Computed values

Crystal; Space group; System; Theory; Remark; Result; experimental value
CdZnS2; P-4m2; Cu on Cd's site; r2SCAN, against HSE06's band edges; -; "donor ionization energy 2.26 eV; acceptor ionisation energy (EA − EV) 1.14 eV; energy separation between the deepest defect level and the nearest band edge 1.14 eV"; -
ordered Ta0.25Nb0.75 (331) surface; #225; -; r²SCAN; -; surface energy σ 2.48 J/m²; -
Pb2Lu2O7; Fd-3m; (210) surface; r²SCAN; may be polar; surface energy σ 1.21 J/m²; -
Bi7Ge8SbTe20; #156; -; HSE06; -; calculated band gap Eg 0.97 eV; -
Sc3CuN; #74; -; r²SCAN; -; magnetic moment per atom 0.00 Bohr magnetons per atom; -
W2Al; I4/mcm; -; r²SCAN; -; magnetic moment per atom 0.00 Bohr magnetons per atom; -
Y2AuTe; #63; -; r2SCAN+rVV10; -; "modulus of rigidity (G) 34 GPa; E 89 GPa"; -
beta-GeS2; P21/c; V on Ge's site; r2SCAN+rVV10, against HSE06's band edges; -; "donor ionization energy 2.58 eV; acceptor ionisation energy (EA − EV) 2.14 eV; energy separation between the deepest defect level and the nearest band edge 1.33 eV"; -
thallium bismuth telluride; #166; -; HSE06; -; calculated band gap Eg 0.76 eV; -
sinhalite (MgAlBO4); -; neutral vacancy on the boron sublattice, B-rich; r2SCAN+rVV10; -; E_f 10.30 eV; -
ScMnPt2 (301) surface; #139; -; r²SCAN; -; WF 3.82 eV; -
Sc6AsSe5; #12; -; r²SCAN; -; magnetic moment per atom 0.00 Bohr magnetons per atom; -
antiperovskite La3InN; Pm-3m; -; r2SCAN+rVV10; -; magnetic moment per atom 0.00 Bohr magnetons per atom; -
Pd8As2P; C2/m; -; r²SCAN; -; ΔHf -0.40 eV per atom; -
Ti2ZnN; Cmcm; (001) surface; learned potential, on a structure that it relaxed and DFT didn't; -; CO adsorption energy from a machine learning potential (structure relaxed with that potential, not DFT) -1.79 eV; -
Ruddlesden-Popper Ca3Ti2O7; -; -; G₀W₀@r2SCAN; -; calculated electronic energy gap Eg in the G0W0 approximation 4.46 eV; band gap = 3.94 eV (single crystal, 300 K, optical absorption)